We ran optB88-vdW//rev-vdW-DF2 on VP<sub>2</sub> (C2/m) (remark: not checked against measurements) and found that its energy of formation (from solid V and black phosphorus) is -0.60 eV per atom.

When antifluorite Rh<sub>2</sub>P is calculated with rev-vdW-DF2 (remark: not checked against measurements), the energy of formation (from solid Rh and black phosphorus) is -0.72 eV per atom.

We ran rev-vdW-DF2 on rhombohedral B4C (R-3m) (remark: not checked against measurements) and found that its energy of formation is -0.04 eV per atom. Experimentally, it has a formation enthalpy of -71.1 kJ/mol (298.15 K).

When ZrZn22 (Fd-3m) is calculated with optB88-vdW//rev-vdW-DF2 (remark: not checked against measurements), the energy of formation is -0.06 eV per atom.

When CrB-type HfAl (Cmcm) is calculated with r2SCAN+rVV10//rev-vdW-DF2, the energy of formation is -0.46 eV per atom. Experiment gives it a formation enthalpy of -79.79 kJ/mol, or -0.4135 eV/atom (direct synthesis calorimetry).

We ran r2SCAN on TiN (Fm-3m) and found that its energy of formation is -1.93 eV per atom. When TiN (Fm-3m) is measured, the formation enthalpy is -336 kJ/mol (NaCl type, 298 K).

When Cu3P (P63cm) is calculated with r2SCAN+rVV10//rev-vdW-DF2 (remark: not checked against measurements), the energy of formation (from solid Cu and black phosphorus) is -0.05 eV per atom.

When α-MoSi2 (I4/mmm) is calculated with optB88-vdW//rev-vdW-DF2 in VASP, the energy of formation is -0.34 eV per atom. As measured, MoSi2 (I4/mmm) has a formation enthalpy of -137.1 kJ/mol (298 K, combustion calorimetry).

When beta-SiB<sub>3</sub> is calculated with RPBE//rev-vdW-DF2 (remark: not checked against measurements), the energy of formation is -0.04 eV per atom.

We ran r2SCAN+rVV10//rev-vdW-DF2 in VASP on C54 TiSi<sub>2</sub> and found that its energy of formation is -0.55 eV per atom. Experiment gives it a formation enthalpy of -171 kJ/mol (solute-solvent drop calorimetry).

We ran r2SCAN+rVV10//rev-vdW-DF2 on ScB12 (Fm-3m) (remark: not checked against measurements; counts from a magnetic state of an element, which rev-vdW-DF2 finds nonmagnetic) and found that its energy of formation is -0.23 eV per atom.

When WO2F2 (Cmcm) is calculated with rev-vdW-DF2 (remark: not checked against measurements; has imaginary modes), the energy of formation (from solid W and O₂ gas and F₂ gas) is -2.54 eV per atom.

When Sc<sub>5</sub>Cl<sub>8</sub> (C2/m) is calculated with RPBE//rev-vdW-DF2 (remark: not checked against measurements; has imaginary modes; open d shells are described poorly without a U), the energy of formation is -1.71 eV per atom.

When TaC (Fm-3m) is calculated with r2SCAN+rVV10 on rescaled r2SCAN geometries, the energy of formation is -0.72 eV per atom. When it is measured, the formation enthalpy is -143.6 kJ/mol (298 K).

When CrB-type ZrSi is calculated with optB88-vdW//rev-vdW-DF2, the energy of formation is -0.86 eV per atom. Measurements on ZrSi (phase not stated) find a formation enthalpy of -154.81 kJ/mol (298 K).

We ran r2SCAN+rVV10//rev-vdW-DF2 on MgZn2-type TiZn<sub>2</sub> (remark: not checked against measurements) and found that its energy of formation is -0.31 eV per atom.